{"compound": "double perovskite Cs₂NaScF₆", "method": "HSE06 hybrid DFT", "theoretical lowest direct bandgap [eV]": 9.46}
{"compound": "NaBe(CO3)(OH)", "space_group": "P21", "method": "r2SCAN+rVV10", "mass density [g/cm^3]": 2.39, "E_hull (compound itself excluded from the hull) [meV atom⁻¹]": 36, "cohesive energy E_c [eV atom⁻¹]": 5.25}
{"compound": "BaPtSi3", "space_group": "I4mm", "method": "the learned potential PET-MAD (at r2SCAN's structures)", "formation energy predicted by a machine-learning potential [eV atom⁻¹]": -0.661, "MLIP-predicted E(compound) − E(mixture of competing compositions) [meV atom⁻¹]": 12, "pressure predicted by a machine-learning interatomic potential for the DFT-relaxed cell [GPa]": 0.0}
{"compound": "RuP₄", "space_group": "C2/c, monoclinic", "method": "r2SCAN meta-GGA", "mass density [g/cm^3]": 4.73, "E_hull (compound itself excluded from the hull) [meV atom⁻¹]": 37, "cohesive energy E_c [eV atom⁻¹]": 4.46, "experiment": "RuP4 (r (CdP4 type), P21/c): density = 4.86 g/cm³ (298 K, X-ray density)"}
{"compound": "SrGeOS2", "space_group": "P212121", "method": "HSE06 hybrid DFT", "theoretical lowest direct bandgap [eV]": 4.39, "experiment": "band gap = 3.9 eV (298 K, UV-vis diffuse reflectance)"}
{"compound": "BeSiO3", "space_group": "Aem2", "system": "gap: G0W0, wavelength: 160, thickness: 500", "method": "r2SCAN with independent particles and G0W0's gap, where absorption reaches 1 per μm", "remark": "by direct transitions alone, 1.31 eV above the indirect gap", "photon energy at which the absorption coefficient reaches 1 μm⁻¹ [eV]": 10.64}
{"compound": "Rb₂TcNCl₅", "space_group": "Pnma, orthorhombic", "method": "r2SCAN+rVV10", "largest local moment [μ_B]": 0.42, "spontaneous magnetization [T]": 0.00, "magnetic energy difference ΔE = E_other − E_FM (lowest-energy other order) [meV per magnetic atom]": -3}
{"compound": "Ra2ZnP2", "space_group": "Ibam", "method": "r2SCAN+rVV10", "mass density [g/cm^3]": 6.37, "E_hull (compound itself excluded from the hull) [meV atom⁻¹]": -47, "cohesive energy E_c [eV atom⁻¹]": 3.41}
{"compound": "Tl₂HgO₂", "space_group": "C2/m, monoclinic", "method": "r2SCAN+rVV10", "theoretical lowest direct bandgap [eV]": 1.47}
{"compound": "RbNiCrF₆", "space_group": "P4₂/mmc, tetragonal", "method": "r2SCAN meta-GGA", "mass density [g/cm^3]": 4.17, "E_hull (compound itself excluded from the hull) [meV atom⁻¹]": 66, "cohesive energy E_c [eV atom⁻¹]": 4.37}
{"compound": "K2LiVS4", "space_group": "Fddd", "method": "r2SCAN+rVV10", "theoretical electronic band gap [eV]": 1.77}
{"compound": "CrTc3O6", "space_group": "P1", "method": "r2SCAN+U", "largest local moment [μ_B]": 2.28, "spontaneous magnetization [T]": 0.12, "absolute value of the spin polarization at E_F [%]": 27}
{"compound": "LaMn₄B₄", "space_group": "P4₂/n, tetragonal", "method": "GGA-PBE", "formation enthalpy [eV atom⁻¹]": -0.38}
{"compound": "LaFe2O6", "space_group": "P-31m", "method": "r2SCAN meta-GGA", "total magnetic moment per atom [μ_B/atom]": 0.11}
{"compound": "MgIn₂F₄", "space_group": "I4/mmm, tetragonal", "method": "r2SCAN+rVV10", "theoretical electronic band gap [eV]": 2.71}
{"compound": "Cr₂I₃Cl₃", "space_group": "P1, triclinic", "method": "r2SCAN+rVV10", "formation enthalpy [eV atom⁻¹]": -1.08}
{"compound": "Sr₂HgPb", "space_group": "Fm3̄m, cubic", "method": "r2SCAN+rVV10", "bulk modulus B [GPa]": 34}
{"compound": "fluoborite (Mg₃(BO₃)F₃)", "method": "r2SCAN meta-GGA", "formation enthalpy [eV atom⁻¹]": -3.34}
{"compound": "Li₃B₂Cl₉", "space_group": "P1̄, triclinic", "method": "r2SCAN+rVV10", "cell volume per atom [Å³/atom]": 21.5}
{"compound": "CdNiCo₃O₈", "space_group": "R3̄m, rhombohedral", "method": "r2SCAN+U", "volume expansion upon Li insertion [%]": -4.1, "average Li intercalation voltage [V]": 4.16, "mean binding energy of lithium in the interstices [eV atom⁻¹]": 4.16, "moles of Li atoms taken up per mole of host formula units": 1, "energy of the Li-filled structure relative to competing phases [meV atom⁻¹]": 64}
{"compound": "Zr₂AlAs₂", "space_group": "P3̄m1, trigonal", "method": "a learned potential, on a structure that the potential relaxed and DFT didn't", "equilibrium volume V_0 from ML force field relaxation only (no DFT relaxation) [Å³/atom]": 20.84, "formation energy from a machine-learning potential on its own relaxed structure without DFT relaxation [eV atom⁻¹]": -0.530, "energy relative to competing phases from a machine-learning potential, on a geometry optimized with the potential but not with DFT [meV atom⁻¹]": 546}
{"compound": "BaPd", "space_group": "Cmcm, orthorhombic", "method": "r2SCAN meta-GGA", "total magnetic moment per atom [μ_B/atom]": 0.00}
{"compound": "LiCo₂O₄", "space_group": "C2/c, monoclinic", "method": "r2SCAN+U", "largest local moment [μ_B]": 1.02, "spontaneous magnetization [T]": 0.00, "magnetic energy difference ΔE = E_other − E_FM (lowest-energy other order) [meV per magnetic atom]": -5}
{"compound": "BaBiAlS₄", "space_group": "P2₁/c, monoclinic", "system": "compare: mixture", "method": "LDA against the same mixture", "LDA energy relative to the mixture of competing phases [meV atom⁻¹]": 45}